{"formula": "orthorhombic CrB", "expt.": "formation enthalpy -75.4 kJ/mol (orthorhombic)", "xc": "r2SCANh", "enthalpy of formation [eV atom⁻¹]": -0.23}
{"formula": "tetragonal LiYF₄", "xc": "DFT-LDA", "remark": "the highest of several in any direction", "longitudinal-optical (LO) phonon frequency at the Brillouin zone center [1/cm]": 605}
{"formula": "Be", "sg": "P6₃/mmc", "expt.": "a = 2.286, c = 3.584 Å (hcp)", "xc": "OFR2", "lattice parameter a [Å]": 2.269, "c [Å]": 3.572}
{"formula": "Na2In2GeS6", "sg": "Cc", "expt.": "volume 25.07 Å³/atom (293 K, diffraction)", "xc": "optB88-vdW", "atomic volume [A^3/atom]": 25.5}